Computed values

tetragonal HfSn$_{2}$O$_{6}$ (space group P4$_{2}$/mnm) was studied in r2SCAN, where its shear modulus G equals 101 GPa and its Young's modulus equals 262 GPa. rhombohedral In$_{4}$ZrSe$_{2}$S$_{6}$ (space group R3m) was studied in r2SCAN+rVV10, where its shear modulus G equals 22 GPa and its Young's modulus equals 59 GPa. Ga3RhO6 (space group C2/m) was studied in r2SCAN, where its shear modulus G equals 73 GPa and its Young's modulus equals 193 GPa. hexagonal Y$_{2}$Co$_{3}$Ru$_{3}$B$_{4}$ (space group P6/mmm) was studied in r2SCAN, where its shear modulus G equals 123 GPa and its Young's modulus equals 311 GPa. Within r2SCAN+rVV10, monoclinic Mg$_{2}$CdTe$_{3}$ (space group Cc) is found to have a shear modulus G of 13 GPa and a Young's modulus of 36 GPa. orthorhombic Zn(NH$_{2}$)F (space group P2$_{1}$2$_{1}$2$_{1}$) was studied in r2SCAN+rVV10, where its shear modulus G equals 18 GPa and its Young's modulus equals 46 GPa. Within r2SCAN, trigonal Ir$_{4}$Cu (space group P$\bar{3}$m1) is found to have a shear modulus G of 150 GPa and a Young's modulus of 389 GPa. Within r2SCAN, V3Mo2Re4N8 (space group P-6m2) is found to have a shear modulus G of 247 GPa and a Young's modulus of 610 GPa. Within r2SCAN, trigonal Ti$_{4}$Au$_{8}$N$_{3}$ (space group P$\bar{3}$m1) is found to have a shear modulus G of 50 GPa and a Young's modulus of 137 GPa. monoclinic KAgZrSeS$_{2}$ (space group P2$_{1}$/m) was studied in r2SCAN, where its shear modulus G equals 19 GPa and its Young's modulus equals 48 GPa. Within r2SCAN+rVV10, triclinic BaCHF$_{2}$ (space group P$\bar{1}$) is found to have a shear modulus G of 24 GPa and a Young's modulus of 62 GPa. trigonal YZrBe$_{2}$Si$_{2}$ (space group P$\bar{3}$m1) was studied in r2SCAN, where its shear modulus G equals 105 GPa and its Young's modulus equals 243 GPa. Within r2SCAN, Hf6InN (space group R-3) is found to have a shear modulus G of 61 GPa and a Young's modulus of 158 GPa. gamma-iron orthosilicate (space group Fd$\bar{3}$m) was studied in r2SCAN+U, where its shear modulus G equals 70 GPa and its Young's modulus equals 187 GPa. In the lab, it shows a shear modulus of 73.6 GPa (ultrasonic interferometry). In the lab, Fe2SiO4 (Pnma) shows a Young's modulus of 141 GPa (296 K, from the bulk modulus and Poisson's ratio measured by Chung). yavapaiite-type BaHf(PO$_{4}$)$_{2}$ was studied in r2SCAN, where its shear modulus G equals 38 GPa and its Young's modulus equals 95 GPa. triclinic CuUO$_{2}$Cl$_{4}$ (space group P$\bar{1}$) was studied in r2SCAN, where its shear modulus G equals 11 GPa and its Young's modulus equals 28 GPa. Within r2SCAN+rVV10, orthorhombic Mg$_{2}$CdTeSe$_{2}$ (space group Cmc2$_{1}$) is found to have a shear modulus G of 15 GPa and a Young's modulus of 41 GPa. monoclinic calcium metavanadate (space group C2/m) was studied in r2SCAN, where its shear modulus G equals 29 GPa and its Young's modulus equals 68 GPa. Sc2Zr3Pb2B8 (space group P-6m2) was studied in PBEsol, where its shear modulus G equals 99 GPa and its Young's modulus equals 238 GPa. Cr8Se13 (space group P-1) was studied in r2SCAN, where its shear modulus G equals 33 GPa and its Young's modulus equals 82 GPa. Within r2SCAN, Cs2BeSiH6 (space group P3m1) is found to have a shear modulus G of 5 GPa and a Young's modulus of 13 GPa. tetragonal Tl$_{4}$TiO$_{4}$ (space group P4$_{2}$/n) was studied in r2SCAN+rVV10, where its shear modulus G equals 5.3 GPa and its Young's modulus equals 14.7 GPa. rhombohedral BiAlF$_{6}$ (space group R$\bar{3}$) was studied in r2SCAN, where its shear modulus G equals 24 GPa and its Young's modulus equals 52 GPa. SrGa2Te4 (space group I422) was studied in r2SCAN+rVV10, where its shear modulus G equals 18 GPa and its Young's modulus equals 45 GPa. cubic IrBe (space group Pm$\bar{3}$m) was studied in r2SCAN, where its shear modulus G equals 143 GPa and its Young's modulus equals 366 GPa. Within r2SCAN, MnPd2 (space group Pnma) is found to have a shear modulus G of 61 GPa and a Young's modulus of 161 GPa. monoclinic Ba$_{2}$Pt$_{2}$O$_{5}$ (space group P2$_{1}$/m) was studied in r2SCAN+U, where its shear modulus G equals 32 GPa and its Young's modulus equals 83 GPa. K2Li3Ba2Al3As6 (space group P-4m2) was studied in r2SCAN+rVV10, where its shear modulus G equals 28 GPa and its Young's modulus equals 68 GPa. TiGeSe (space group P4/nmm) was studied in r2SCAN+rVV10, where its shear modulus G equals 80 GPa and its Young's modulus equals 196 GPa. tetragonal CsHf$_{2}$N$_{3}$ (space group I4/mmm) was studied in r2SCAN, where its shear modulus G equals 76 GPa and its Young's modulus equals 195 GPa. Within r2SCAN, tetragonal NaCuZnSiS$_{4}$ (space group I$\bar{4}$) is found to have a shear modulus G of 22 GPa and a Young's modulus of 60 GPa. Within r2SCAN+rVV10, monoclinic LiLaBi$_{4}$O$_{12}$ (space group P2$_{1}$/m) is found to have a shear modulus G of 34 GPa and a Young's modulus of 88 GPa.